Computed values

NaI (Fm3̄m, #225)
functional: PBEsol
a: 6.405 Å
ρ: 3.789 g/cc
average nearest-neighbour interatomic distance: 3.203 Å
measured: a = 6.47 Å (fcc, 298 K), density = 3.66 g/cm³

FeCoNi (Imm2)
functional: WC
magnetization M: 1.59 μB/atom
measured: Fe0.3333Co0.3333Ni0.3333 (alloy, Fm-3m): saturation moment per atom = 1.7 μB (5 K, SQUID magnetometry)

Hf2Mo2CN3 (P-6m2)
functional: PET-MAD-S 1.6 (machine-learned potential)
Voigt–Reuss–Hill shear modulus: 171.8 GPa
VRH Young's modulus: 426.9 GPa
second-order elastic constant C11: 448.6 GPa
second-order elastic constant C12: 152.3 GPa
second-order elastic constant C13: 178.7 GPa
second-order elastic constant C33: 598.2 GPa

CdPO₃ (R3, #146)
functional: PBEsol
atomic volume: 16.6 Å³ per atom